{"compound": "ilmenite zinc metastannate", "system": "lead atom occupying a zinc lattice site (PbZn), 1 out of 8", "method": "HSE06", "lattice constant a [Å]": 5.357, "lattice constant c [Å]": 14.32, "mean distance from the doped site to its 6 nearest neighbours [Å]": 2.432, "change in volume per atom [%]": 3.892}
{"compound": "Cs₂LiIrBr₆", "space_group": "P3̄m1", "system": "(112̄0) surface plane, slab thickness = 7.4 Å", "method": "HSE06", "surface energy [J/m2]": 0.1}
{"compound": "gallium (Ga)", "space_group": "Cmcm", "expt.": "volume = 18.68 Å³/atom (257 K, diffraction)", "method": "MACE-MPA-0 (machine-learned potential)", "volume [Å³/atom]": 19}
{"compound": "IrZn₂Ge", "space_group": "P6₃/mmc", "system": "(0001) surface plane, slab thickness = 12.3 Å", "method": "HSE06", "density of states within about 0.2 eV of the Fermi level [states/eV per atom]": 0.165}
{"compound": "TaVFe4", "space_group": "F-43m", "system": "neutral Ta-on-V antisite, 24-atom cell, from the pure elements", "method": "HSE06", "remark": "doubtful: it includes the strain energy of another functional's geometry", "formation energy [eV]": -0.3}
{"compound": "CsAsH₂", "space_group": "Cm", "system": "neutral arsenic vacancy (VAs), cell size N_atoms = 48", "method": "TPSSh", "largest spin moment on one atom [μB]": 0.015}
{"compound": "Fe₂Ir₂Rh₂Pt₃", "space_group": "Cm", "method": "MACE-MPA-0 (machine-learned potential)", "remark": "not the ground state", "volume [Å³/atom]": 14}
{"compound": "ZrAgAl", "space_group": "P6₃/mmc", "system": "(112̄0) surface plane, slab thickness = 6.8 Å", "method": "rev-vdW-DF2", "remark": "doubtful: it includes the strain energy of another functional's geometry", "surface energy [J/m2]": 1.7}
{"compound": "SnZrO3", "space_group": "R-3", "system": "sheet, 1 layer", "method": "rVV10", "cleavage energy [J/m2]": 0.3}
{"compound": "In₃BAs₂Sb₂", "space_group": "Cm", "system": "(010) surface plane, slab thickness = 10.5 Å", "method": "HSE06", "electron affinity [eV]": 3.9}
{"compound": "Ca₄CuGa", "space_group": "I422", "system": "neutral oxygen interstitial defect (Oᵢ), cell size N_atoms = 24", "method": "AM05", "density of states within about 0.4 eV of the Fermi level [states/eV per atom]": 0.799}
{"compound": "SrPtGa₃", "space_group": "I4mm", "system": "(100) surface plane, slab thickness = 6.5 Å", "method": "HSE06", "work function [eV]": 3.8}